{"formula": "ZnTlInO4", "sg": "R3m", "xc": "DFT (PBE)", "B0 [GPa]": 122}
{"formula": "SiC", "sg": "P3m1", "xc": "PBE+D3(BJ)", "atomic volume [Å3/atom]": 10.4, "observed": "SiC (27-layer polytype, R3m): volume 10.34 Å³/atom (diffraction)"}
{"formula": "Ta2NbSi6", "sg": "C222", "case": "-2% biaxial strain in the (001) plane", "xc": "r2SCAN meta-GGA", "length of lattice vector a [Å]": 4.690, "unit-cell parameter b [Å]": 8.123, "c-axis length [Å]": 6.610, "density ρ [g/cm³]": 8.220, "average nearest-neighbor distance [Å]": 2.569, "shortest center-to-vertex distance in the Si coordination polyhedron [Å]": 2.553}
{"formula": "SrCaSn₂O₆", "sg": "P4/mmm, No. 123", "xc": "r2SCAN meta-GGA", "remark": "doubtful: it includes the strain energy of another functional's geometry", "formation energy from the elements [eV per atom]": -2.45}